PET-OMAD-S (machine-learned potential) gives pyrochlore lanthanum dititanate (-3% uniaxial strain along [110]) a volume of 13 Å³ per atom. When unstrained La2Ti2O7 (P21) is measured, the volume is 12.65 Å³/atom (diffraction).
PBEsol predicts that 51R-silicon carbide has a lattice constant a of 3.078 Å, a lattice constant c of 128.4 Å, a density of 3.223 g/cm³, a mean distance to the nearest neighbour of 1.885 Å, a shortest distance from Si to its first shell of neighbours of 1.884 Å and a longest distance from Si to its first shell of neighbours of 1.893 Å. Experiment gives it a = 3.08, c = 129 Å (51R) and a density of 3.218 g/cm³ (51R, 300 K).
PBEsol predicts that FeCo9 in P-6m2 has a net magnetic moment of 1.7 μB per atom.
r2SCAN gives vacancy-ordered double perovskite cesium tin(IV) chloride in Fm-3m (+1.2% biaxial strain in the (001) plane) (remark: doubtful) a hole mass (harmonic mean over directions) of 1.954 m_e.
PBEsol predicts that PdCo2Si6 in P-3m1 has a density of states within about 0.2 eV of the Fermi level of 0.259 states/eV per atom.
WC gives Pd3AgCu2Sn2 in Pm (+1.6% biaxial strain in the (001) plane) a volume of 16 Å³ per atom.
PET-OMat-S (machine-learned potential) predicts that MgMnSSe in Pmm2 (remark: not the ground state) has a lowest optical phonon at the zone centre (negative if imaginary) of 81.08 cm⁻¹.
PBEsol predicts that GaAlN2 in Pmc21 (-1% uniaxial strain along [010]) has a longest distance from Ga to its first shell of neighbours of 1.959 Å and a mean transverse strain of 0.250 %.
PBE+D3(BJ) gives MnPbF6 in P4/mmm (on the lattice of HgPbF6) a mean distance to the nearest neighbour of 2.045 Å and a mean distance from the Mn site to its 6 nearest neighbours of 2.060 Å.
SevenNet-0 (machine-learned potential) predicts that NbMoCo10 in R-3 has a shear modulus (Hill average) of 53.64 GPa, a Young's modulus (Hill average) of 147.3 GPa, an elastic constant C11 of 280.7 GPa, an elastic constant C12 of 191.7 GPa, an elastic constant C13 of 131.7 GPa and an elastic constant C33 of 281.9 GPa.
WC predicts that reidite (ZrSiO4) in I41/a (-1% biaxial strain in the (001) plane) has a calculated band gap of 4.1 eV. Experiment gives unstrained ZrSiO4 (amorphous) a band gap of 6.0 eV.
PBE gives PbZnTe2 in P-4m2 (remark: without LO-TO splitting) a highest zone-center phonon frequency of 151 cm⁻¹.
PBE gives CsV2PtAu in P21/c a net magnetic moment of 0.0 μB per atom.
PBE gives InAlSb2 in P-4m2 (remark: without LO-TO splitting) a highest zone-center phonon frequency of 303 cm⁻¹.
PBE+D3(BJ) predicts that MgZn4SSe4 in Imm2 has a formation energy of -0.8 eV per atom.
MACE-MPA-0 (machine-learned potential) predicts that TiMoCo2Al4 in Pmm2 (remark: without LO-TO splitting) has a highest zone-center phonon frequency of 360 cm⁻¹.
PET-OMat-S (machine-learned potential) predicts that NdAuAl4Ge2 in R-3m (-1% biaxial strain in the (10-10) plane) has a volume of 20 Å³ per atom.
PBEsol predicts that InGa2AlSb4 in Pmm2 (-2.25% biaxial strain in the (100) plane) (remark: doubtful: the gap is so narrow that the bands may be crossed or inverted) has a calculated band gap of 0.1 eV.
MACE-MPA-0 (machine-learned potential) predicts that MgZnO2 in P3m1 (+2% biaxial strain in the (0001) plane, other dimensions held) has an energy relative to the unstrained cell of 8.776 meV/atom and a mean in-plane stress, positive in tension of 5.383 GPa.
PBEsol predicts that face-centered cubic potassium metal has an elastic constant C44 of 2.83 GPa.
PBEsol gives an atomically thin sheet of titanium tribromide (TiBr3) (+1.5% uniaxial strain along a shortest lattice vector) a work function of 4.9 eV.
LAK gives Li2MnN2 in P-3m1 (-0.75% uniaxial strain along [1-100]) a volume of 8 Å³ per atom.
r2SCAN predicts that LaNbSe4 in P-4m2 has a density of states within about 0.2 eV of the Fermi level of 0.186 states/eV per atom.
GLLB-SC gives BeCd2PbSe4 in Pmm2 a mean electron effective mass of 0.22 electron masses.